Computed values

Compound & Space group & Case & measured & Functional & Remark & Result \\
\hline
tetragonal ordered Mg$_{0.5}$Zn$_{0.5}$O & I4$_{1}$/amd, tetragonal & -0.5% [100] uniaxial strain & - & PBEsol & - & strain energy E$_{s}$ 0.171 meV per atom; uniaxial stress (tension positive) -1.016 GPa \\
MoSe2 & - & sheet & - & LDA & - & mean 2D Young's modulus 116.3 N/m \\
cinnabar-type CdTe & - & - & CdTe (F-43m): band gap = 1.44 eV (298 K) & B3LYP & - & theoretical direct gap E$_{g}$,dir 1.036 eV \\
TiO$_{2}$ (anatase) & - & +1% [110] uniaxial strain & unstrained TiO2 (I41/amd): volume = 11.36 Å³/atom (diffraction) & PBEsol & - & V/N 11.4 Å3/atom \\
cubic CaRuO3 & Pm-3m & - & - & PBE+rVV10L & - & D(E) averaged from about 0.2 eV below to about 0.2 eV above E$_{F}$ 0.415 states/eV per atom; spin polarization P close to the Fermi level -5.17 %; max. atomic spin moment m$_{s}$ 1.332 Bohr magnetons \\
trigonal SnNb$_{2}$O$_{6}$ & P$\bar{3}$m1, trigonal & - & - & GW (G0W0@PBE) & - & theoretical direct gap E$_{g}$,dir 2.164 eV \\
tetragonal CoFe$_{6}$Mn & P4/mmm, tetragonal & (001) in-plane biaxial strain of -1.5%, no out-of-plane cell relaxation & - & PBEsol & - & net spin moment 2.02 μ_B/atom \\
trigonal CuCo & P3m1, trigonal & (0001)-plane biaxial strain: +0.5% & - & PBE & - & net spin moment 0.80 μ_B/atom \\
L10 FeNi & P4/mmm, tetragonal & (001) in-plane biaxial strain of +1%, no out-of-plane cell relaxation & - & EAM (force field) & - & lowest Γ-point phonon frequency excluding acoustic modes (imaginary reported as negative) 348.2 1/cm \\
monoclinic HfSSe & P2/m, monoclinic & (100)-plane biaxial strain: -3% & - & rev-vdW-DF2 & - & lowest Γ-point phonon frequency excluding acoustic modes (imaginary reported as negative) 39.40 1/cm \\
tetragonal SnRuBa$_{2}$O$_{6}$ & P4/mmm, tetragonal & - & - & r2SCAN & doubtful & spin polarization P close to the Fermi level -87.49 %; max. atomic spin moment m$_{s}$ 1.123 Bohr magnetons \\
tetragonal Ni$_{3}$Pd$_{3}$CoMn & P$\bar{4}$m2, tetragonal & (001)-plane biaxial strain: -2% & - & r2SCAN & - & V/N 12.6 Å3/atom \\
monoclinic ordered CdMnSe$_{0.5}$Te$_{1.5}$ & Cm, monoclinic & (001)-plane biaxial strain: +3% & - & SevenNet-0+D3(BJ) (machine-learned potential) & - & V/N 31.3 Å3/atom \\
hexagonal ordered Sn$_{0.25}$Ge$_{0.75}$Br$_{2}$ & P$\bar{6}$m2, hexagonal & - & - & rev-vdW-DF2 & - & V/N 32.7 Å3/atom \\
Sc2InAlO6 & R3 & - & - & SevenNet-0 (machine-learned potential) & - & bulk modulus 175 GPa \\
CdSn2GeO4 & Cm & - & - & rev-vdW-DF2 & - & D$_{calc}$ 6.339 g/cc; average nearest-neighbor distance ⟨d$_{NN}$⟩ 2.106 Å; cell parameter a 4.907 Å; lattice parameter b 4.651 Å; c 11.31 Å; β angle of the conventional unit cell 99.22 degrees \\
trigonal GaIn$_{2}$P$_{3}$ & P3m1, trigonal & - & - & rSCAN & - & V/N 23.8 Å3/atom \\
monoclinic Al$_{2}$GaN$_{3}$ & Cm, monoclinic & Cm chemical order, 44% hetero-pairs & - & PBEsol & - & cell parameter a 11.48 Å; lattice parameter b 3.136 Å; c 7.419 Å; D$_{calc}$ 4.261 g/cc; average nearest-neighbor distance ⟨d$_{NN}$⟩ 1.899 Å; β angle of the conventional unit cell 104.8 degrees \\
monoclinic GeSi$_{2}$O$_{6}$ & C2, monoclinic & (001)-plane biaxial strain: -2% & - & PET-MAD-S 1.6 (machine-learned potential) & - & strain energy E$_{s}$ 2.805 meV per atom; mean biaxial stress (tension positive) -1.774 GPa \\
Ga6Al2P7As & P3m1 & +0.75% biaxial strain in the (0001) plane & - & r2SCAN & - & out-of-plane strain normal to (0001) -0.273 % \\
tetragonal Zn$_{2}$FeRu & P4/mmm, tetragonal & 6 GPa & - & PBE & doubtful & net spin moment 0.80 μ_B/atom \\
V6Ni6C & Fd-3m & - & - & PBE & - & net spin moment 0.00 μ_B/atom \\
tetragonal ordered Hf$_{0.5}$Ti$_{0.5}$Sn$_{0.5}$Si$_{0.5}$O$_{4}$ & I$\bar{4}$m2, tetragonal & 4 GPa & - & r2SCAN & - & conduction-band effective mass 2.46 m0 \\
CuAlTe2 & R3m & - & CuAlTe2 (chalcopyrite, I-42d): density = 5.5 g/cm³ & PBEsol & - & cell parameter a 4.255 Å; c 20.63 Å; D$_{calc}$ 5.325 g/cc; average nearest-neighbor distance ⟨d$_{NN}$⟩ 2.549 Å \\
trigonal Ge$_{2}$InSbTe$_{5}$ & P$\bar{3}$m1, trigonal & P$\bar{3}$m1 chemical order, 0% hetero-pairs & - & r2SCAN+rVV10 & doubtful: it includes the strain energy of another functional's geometry & enthalpy of formation -0.15 eV atom⁻¹ \\
cubic Sr$_{2}$NaO$_{6}$Br & Fm$\bar{3}$m, cubic & fixed NaSr$_{2}$O$_{6}$I cell & - & PBE & - & conduction-band effective mass 0.47 m0 \\
rhombohedral Al$_{2}$CoTi & R$\bar{3}$m, rhombohedral & - & - & PBE & - & enthalpy of formation -0.18 eV atom⁻¹ \\
monoclinic GeC$_{3}$Si$_{6}$ & Cm, monoclinic & - & - & PBEsol & - & D(E) averaged from about 0.2 eV below to about 0.2 eV above E$_{F}$ 0.127 states/eV per atom \\
monoclinic GaAlO$_{3}$ & Cm, monoclinic & - & - & PBEsol & - & V/N 13.8 Å3/atom \\
tetragonal NiPtSmSi$_{2}$ & I4mm, tetragonal & - & - & MACE-MPA-0 (machine-learned potential) & - & arithmetic mean of the Voigt and Reuss shear moduli 35.43 GPa; polycrystalline Young's modulus (Hill) 96.45 GPa; c$_{11}$ 184.3 GPa; c$_{12}$ 69.60 GPa; c$_{13}$ 95.92 GPa; c$_{33}$ 151.5 GPa \\
monoclinic Ni$_{3}$Fe$_{3}$Se$_{8}$ & C2/m, monoclinic & (001)-plane biaxial strain: -4.5% & - & optB88-vdW & - & net spin moment 0.10 μ_B/atom \\
cubic Li$_{3}$SbS$_{4}$ & I$\bar{4}$3m, cubic & - & - & HSE06 & - & theoretical direct gap E$_{g}$,dir 3.010 eV \\